Computed values

| compound | symmetry | system | theory | V/N [Å³/atom] | experimental value |
|---|---|---|---|---|---|
| HfPt₂Au | P4/mmm, #123 | - | GAM | 17 | - |
| SnSi3Ge2N8 | Pm | - | r2SCAN meta-GGA | 12 | - |
| CdAlSbSe | R3m, #160 | ε_biax = -3% in the (0001) plane | PBEsol+D3(BJ) | 26 | - |
| Li₃ClI₂ | Imm2, #44 | ε_biax = +1.5% in the (001) plane | WC | 28 | - |
| Mn₂CoGa | F-43m, #216 | ε_biax = +2.4% in the (001) plane | mBEEF | 13 | - |
| YZrCu₂ | Fm-3m, #225 | - | TM | 19 | - |
| WMo | Cmmm | - | DFT (PBEsol) | 16 | - |
| ZrTaAl₄ | F-43m, #216 | - | BEEF-vdW | 17 | - |
| ZrPt₃Si₂ | P6/mmm, #191 | - | AM05 | 16 | - |
| Sc₄HfNbCo₆ | I4/mmm, #139 | - | HSE06 hybrid DFT | 16 | - |
| CdZnSnSe₄ | I-4, #82 | - | DFT (PBEsol) | 26 | - |
| Ca₂ScN₃ | Immm, #71 | - | rSCAN | 14 | - |
| Pt3Ge2 | P-3m1 | - | GAM | 18 | Pt3Ge2 (Pnma): volume = 15.83 Å³/atom (diffraction) |
| Sc2InN3 | Immm | +1.6% biaxial strain in the (010) plane | DFT (PBEsol) | 12 | - |
| C₂BiO₃ | C2/m, #12 | ε_biax = -1.6% in the (100) plane | HSE06+D3 | 14 | - |
| CdHg₃ZnS₅ | R3m, #160 | external pressure of 1.5 GPa | PET-OMat-S (machine-learned potential) | 25 | - |